DFT results

Crystal  Symmetry  Case  measured  Functional  Remark  Result
Hf4N  Pm-3m  -1.5% uniaxial strain along [001]  -  PET-OMat-S (machine-learned potential)  -  energy relative to the unstrained cell 2.065 meV/atom; uniaxial stress, positive in tension -2.464 GPa
OsSi4As4  P1  -  -  PBEsol  -  static dielectric constant 20.0
GaAlS3  R32  -  -  PET-OMAD-S (machine-learned potential)  -  elastic constant C44 33.22 GPa; Poisson's ratio (Hill average) 0.310; longitudinal speed of sound in a polycrystal 6.419 km/s; transverse speed of sound in a polycrystal 3.366 km/s; elastic Debye temperature 431.4 K
InGa2BSb3P  Cm  +2% biaxial strain in the (010) plane, other dimensions held  -  r2SCAN  -  lowest optical phonon at the zone centre (negative if imaginary) 41.09 cm⁻¹
HfCoNiSi2  I-4m2  -  -  HSE06  without LO-TO splitting  highest zone-center phonon frequency 504 cm-1
orthorhombic perovskite LaGaO3  -  -  volume = 11.78 Å³/atom (diffraction)  SevenNet-l3i5 (machine-learned potential)  -  volume 12.2 Å³/atom
CsCl-type CoSi  -  +1% uniaxial strain along [001]  -  PBEsol  -  lowest optical phonon at the zone centre (negative if imaginary) 281.7 cm⁻¹
NaRbSeO4  I-4  -  -  TASK  -  mean electron effective mass 0.97 m_e
Na3Au2Br  P4/mmm  -  -  PBEsol  -  formation energy -0.57 eV/atom
La4Al3Ga  Cm  -  -  MACE-MPA-0 (machine-learned potential)  -  formation energy -0.42 eV/atom
Pt3C  R-3c  -  -  PBEsol  -  density of states within about 0.4 eV of the Fermi level 0.483 states/eV per atom; elastic constant C11 280.0 GPa; elastic constant C12 274.4 GPa; elastic constant C13 235.7 GPa; elastic constant C33 317.6 GPa; elastic constant C44 73.09 GPa
Ru2RhNi  P2/m  -  -  PBEsol  -  phonon-limited resistivity at 300 K 12.6 μΩ cm
YNi  Cmcm  -  YNi (Pnma): volume = 20.34 Å³/atom (diffraction)  HSE06  doubtful: it relaxed to a cell whose proportions differ from the given one's by over 8%  volume 20.0 Å³/atom
IrPd2Al4  Cmmm  -  -  vdW-DF3-opt1  -  density of states within about 0.2 eV of the Fermi level 0.291 states/eV per atom
In2PAs  P3m1  on the lattice of In2PSb  -  r2SCAN  -  mean distance to the nearest neighbour 2.685 Å; mean distance from the As site to its 4 nearest neighbours 2.725 Å
Cu2Ge2STe3  R3m  -  -  N12  doubtful  density of states within about 0.2 eV of the Fermi level 0.511 states/eV per atom
MoPtAl2  P4/mmm  on the lattice of MoCuAl2  -  HSE06  doubtful: differences from other cells or methods may come from unequal k-meshes, smearings or other settings  lowest optical phonon at the zone centre (negative if imaginary) 114.0 cm⁻¹
LaTi2GaC  P4/mmm  -  -  PET-OMat-S (machine-learned potential)  -  volume 19.0 Å³/atom
Al3P2As  C222  -  -  PBEsol  -  longitudinal speed of sound in a polycrystal 7.024 km/s; transverse speed of sound in a polycrystal 3.921 km/s; elastic Debye temperature 469.2 K
cubic LaFeO3  Pm-3m  -  LaFeO3 (perovskite, Pnma): density = 6.631 g/cm³ (from unit-cell volume)  r2SCAN  -  lattice constant a 3.889 Å; density 6.853 g/cm³; mean distance to the nearest neighbour 2.106 Å; mean distance from La to its 12 nearest neighbours 2.750 Å
PdCuIn2  Fm-3m  -  -  PBEsol+SOC  -  density of states within about 0.2 eV of the Fermi level 0.241 states/eV per atom
SrCaCd  P4/nmm  -  -  LDA  -  density of states within about 0.2 eV of the Fermi level 1.137 states/eV per atom
BiFeB2O6  R-3  -  -  PET-OMat-S (machine-learned potential)  not the ground state  shear modulus (Hill average) 61.97 GPa; Young's modulus (Hill average) 162.3 GPa; elastic constant C11 281.3 GPa; elastic constant C12 110.3 GPa; elastic constant C13 95.92 GPa; elastic constant C33 164.3 GPa
YAuZnAl2  I4mm  -  -  PBEsol  -  resistivity times mean free path, ρλ (in the basal plane) 12.79 10⁻¹⁶ Ω m²; resistivity times mean free path, ρλ (along c) 13.87 10⁻¹⁶ Ω m²; Poisson's ratio (Hill average) 0.304; longitudinal speed of sound in a polycrystal 4.714 km/s; transverse speed of sound in a polycrystal 2.503 km/s; elastic Debye temperature 314.2 K
KCaBr3  Cmcm  -0.75% biaxial strain in the (001) plane  -  PET-OMat-S (machine-learned potential)  -  volume 33.5 Å³/atom
Cd6ZnTe7  R3m  -  -  HSE06  -  calculated band gap 1.52 eV
Sn3PbSi2  Imm2  +1.2% biaxial strain in the (100) plane  -  BEEF-vdW  -  density of states within about 0.2 eV of the Fermi level 0.161 states/eV per atom; energy relative to the unstrained cell 1.977 meV/atom; mean in-plane stress, positive in tension 0.742 GPa
BaAuZn2  R-3m  on the lattice of BaPdZn2  -  r2SCAN  -  calculated band gap 0.00 eV
Na3HgF6  R3  at 8 GPa  -  optPBE-vdW  doubtful: the average over energy may be far from the value at the Fermi level itself, and can even change the other way  density of states within about 0.2 eV of the Fermi level 0.987 states/eV per atom
Ba3Lu2O7  I4/mmm  at 12 GPa  -  SG4  -  density of states within about 0.4 eV of the Fermi level 0.681 states/eV per atom
Cs4Cu3Ag  Pmm2  +2% biaxial strain in the (001) plane  -  PBEsol  -  lowest optical phonon at the zone centre (negative if imaginary) 14.97 cm⁻¹
AsSeCl  P3m1  -  -  LDA  -  mean electron effective mass 0.26 m_e